According to HISS, the CuIn(100) surface in I4/m, tetragonal (4.7 Å thick) has a calculated energy gap of 0.00 eV.
At the DFT-PBEsol level, the (11-20) surface of Mg2Y3In in P-3m1 (10.6 Å film) shows a specific surface energy of 1.08 J/m^2.
At the DFT-r2SCAN level, the Sc<sub>3</sub>ZrPd<sub>2</sub>(101) surface in P4/mmm, tetragonal (12.6 Å thick) shows a work function of 3.79 eV.
According to DFT-PBEsol, v<sub>Nb</sub>[0] in NbIn in I4/mmm, tetragonal (niobium-rich, 24 atoms/cell) has a formation enthalpy of 1.71 eV.
According to DFT-PBEsol, Mg<sub>2</sub>ZrTiO<sub>6</sub> in P2<sub>1</sub>/c, monoclinic has a volume per atom of 10.6 Å³/atom.
At the DFT (LDA) level, NbCoTe<sub>2</sub> in Cmce, orthorhombic shows a DOS within ~0.4 eV of E<sub>F</sub> of 0.867 states/eV per atom.
At the PET-OMat-S (machine-learned potential) level, v<sub>S</sub>[0] in HfGaS in P4/nmm, tetragonal (48-atom simulation cell, with respect to the elemental phases) shows a formation enthalpy of 3.83 eV.
According to LAK, LaY<sub>3</sub>Zr<sub>4</sub>O<sub>14</sub> in R-3m, rhombohedral (remark: doubtful: it includes the strain energy of another functional's geometry) has a ΔE<sub>f</sub> of -3.87 eV atom⁻¹.
At the SevenNet-l3i5 (machine-learned potential) level, BaTiP2O8 in P-3 shows a C<sub>44</sub> of 26.09 GPa, a highest Γ-point phonon frequency of the simulation cell of 1118 cm-1, a ν<sub>VRH</sub> of 0.199, an isotropic aggregate V<sub>P</sub> of 4.731 km s⁻¹, a speed of sound (shear waves, polycrystal) of 2.901 km s⁻¹ and a Debye temperature derived from elastic moduli of 393.9 K.
At the DFT-HSE06 level, the Ca<sub>3</sub>InGa(001) surface in Cmcm, orthorhombic (7.9 Å thick) (remark: doubtful) shows a DOS within ~0.2 eV of E<sub>F</sub> of 0.662 states/eV per atom.
According to MS2, the Cs<sub>2</sub>MgI<sub>4</sub>(100) surface in I4/mmm, tetragonal (14.5 Å thick) has a valence band maximum below the vacuum level of 5.31 eV.
According to sX-LDA, the (010) surface of In5P4Sb in Imm2 (10.6 Å film) has a conduction band minimum below the vacuum level of 4.31 eV.
According to r2SCAN+rVV10, the (110) surface of Co4Pt5Cu in P4/mmm (7.6 Å film) (remark: doubtful: it includes the strain energy of another functional's geometry) has a specific surface energy of 2.50 J/m^2.
At the DFT-PBEsol level, the Zr<sub>2</sub>NbAu(110) surface in P4/mmm, tetragonal (7.3 Å thick) shows a work function of 4.16 eV.
According to DFT-HSE06, P<sub>Se</sub> (next to 1 Cu) in SrYCuSe<sub>3</sub> in P2<sub>1</sub>/m, monoclinic (1 of 12 replaced) has a calculated largest energy gap near the Fermi level of 1.373 eV and a calculated highest occupied to lowest unoccupied eigenvalue gap of 0.000 eV.
At the DFT-HSE06 level, Ca<sub>2</sub>MgV<sub>2</sub>O<sub>8</sub> in R-3m, rhombohedral shows a volumetric mass density of 3.413 g/cc, a mean nearest-neighbour (NN) spacing of 1.804 Å, a cell parameter a of 5.597 Å, a cell length c of 17.99 Å, a mean Ca–neighbor distance (4 nearest neighbors) of 2.288 Å and a mean Mg–neighbor distance (4 nearest neighbors) of 2.286 Å.
At the DFT-PBEsol level, the (100) surface of NaFeF3 in Pnma (8.5 Å film) shows a conduction band minimum below the vacuum level of 3.75 eV.
At the DFT-r2SCAN level, the CsSbF<sub>4</sub>(100) surface in C2, monoclinic (15.1 Å thick) shows a valence band maximum below the vacuum level of 7.02 eV.
According to HISS, v<sub>Sb</sub>[0] in YCu<sub>2</sub>Sb<sub>2</sub>S<sub>2</sub>O<sub>4</sub> in I4/mmm, tetragonal (periodic cell with 44 atoms) has a DOS within ~0.4 eV of E<sub>F</sub> of 0.229 states/eV per atom.
According to DFT-r2SCAN, the RbO<sub>3</sub>(001) surface in P2<sub>1</sub>/c, monoclinic (11.2 Å thick) has a conduction band minimum below the vacuum level of 3.49 eV.
At the DFT-PBEsol level, Rh<sub>Co</sub>[0] (next to 11 Co and 1 Rh) in RhCo<sub>8</sub> in I4/mmm, tetragonal (rhodium-rich, 27 atoms/cell) shows a formation enthalpy of 0.34 eV.
According to DFT-r2SCAN, Si<sub>Al</sub> (site 2 of 5) in La<sub>2</sub>AuAl<sub>7</sub> in P4mm, tetragonal (1 of 28 replaced) has a DOS within ~0.4 eV of E<sub>F</sub> of 0.386 states/eV per atom.
At the PET-OMAD-S (machine-learned potential) level, YSn<sub>2</sub> in Fddd, orthorhombic shows a volume per atom of 27.5 Å³/atom.
At the HSEsol level, MnNi4Ge in C2/m shows a total magnetic moment per atom of 1.03 μB per atom.
According to DFT-HSE06, a neutral Mg vacancy in MgNbPd6 in P4/mmm (32-atom cell) has a DOS within ~0.4 eV of E<sub>F</sub> of 0.418 states/eV per atom.
At the r2SCAN+rVV10 level, WMoS<sub>4</sub> in P-6m2, hexagonal shows a calculated largest energy gap near the Fermi level of 0.990 eV and a calculated highest occupied to lowest unoccupied eigenvalue gap of 0.990 eV. Experimentally, WMoS4 (alloy, P63/mmc) has a band gap of 1.4 eV (photoluminescence at ambient conditions).
At the DFT-r2SCAN level, MgZrPdCu in F-43m shows a ΔE<sub>f</sub> of -0.43 eV atom⁻¹.
According to DFT-PBEsol, the (110) surface of Fe4Rh5Zn in P4/mmm (4.2 Å film) has a calculated energy gap of 0.00 eV.
According to r2SCAN+D3(BJ), a 2D sheet of Hf<sub>2</sub>ZrS<sub>4</sub>Se<sub>2</sub> in C2, monoclinic (number of layers: 2) has a cleavage energy E<sub>cl</sub> of 0.34 J/m^2.
At the DFT-PBEsol level, Ta6V2Pd in Immm shows a DOS within ~0.4 eV of E<sub>F</sub> of 0.977 states/eV per atom and a ΔE<sub>mix</sub> vs. I4/mmm Ta<sub>8</sub>Pd and I4/mmm V<sub>8</sub>Pd of 28.34 meV per atom.
At the DFT-HSE06 level, the Hf<sub>2</sub>PdSi<sub>2</sub>(100) surface in C2/m, monoclinic (17.9 Å thick) shows a work function of 4.05 eV.
At the DFT-HSE06 level, the Na<sub>2</sub>SrO<sub>2</sub>(11-20) surface in P-3m1, trigonal (9.4 Å thick) shows a mean nearest-neighbour (NN) spacing of 2.320 Å, a distance between the top and bottom atomic planes of the slab of 7.697 Å and a smallest interatomic separation of 2.207 Å.